DFT results

wolframite-type MgO4W was studied in AM05, where its bulk modulus B0 equals 137 GPa. Experiment gives MgO4W (P2/c) a bulk modulus of 160 GPa (wolframite, powder, high-pressure x-ray diffraction).
Within HSE06+D3, NaCeP2Se6 (P21/c) is found to have a magnetic moment of 0.1 μB per atom.
Within vdW-DF-cx, cubic perovskite KMnF3 (Pm-3m) is found to have an average volume per atom of 15 Å3/atom. As measured, KMnF3 (Pm-3m) has a volume of 14.65 Å³/atom (293 K, diffraction).
Y5Pb3 (P63/mcm) was studied in rVV10, where its magnetic moment equals 0.0 μB per atom.